GGA-PBEsol gives Cs3BrI2 (100) (space group Cmmm) (6.3 Å film) an average nearest-neighbour interatomic distance of 3.712 Å, a vertical distance between the film's topmost and bottommost nuclei of 3.404 Å and a shortest interatomic distance d_min of 3.619 Å.
PBE+D3(BJ) gives an isolated sheet of NbSe2 (niobium(IV) selenide) (space group P63/mmc) (5 layers) an electron work function of 5.56 eV. When NbSe2 (P63/mmc) is measured, the work function is 5.9 eV.
GGA-PBE gives SnSiC2 (11-20) (space group P63mc) (6.7 Å film) a surface formation energy of 1.71 J/m².
r²SCAN predicts that a neutral Al vacancy defect (VAl) (site 2 of 2) in Ga4Al2N5P (space group P3m1) (36-atom cell, from the pure elements) (remark: doubtful: it includes the strain energy of another functional's geometry) has a formation energy of 6.99 eV.
revPBE gives Zr substituting for W (site 2 of 3) in W7Mo (space group P-4m2) (14.3% Zr) a density of states within about 0.4 eV of the Fermi energy of 0.647 states/eV per atom.
GGA-PBEsol gives LaSi2NbO8 (space group I-4m2) a mean atomic volume of 11.8 Å3/atom.
SevenNet-0 (machine-learned potential) predicts that SiGe2N4 (010) (space group P21/m) (7.6 Å film) has a surface formation energy of 2.03 J/m².
GGA-PBE predicts that VGe3 (space group Pm-3n) has a density of states within about 0.4 eV of the Fermi energy of 0.615 states/eV per atom, a spin polarization near EF of -20.31 % and a max. atomic spin moment ms of 1.396 μ_B.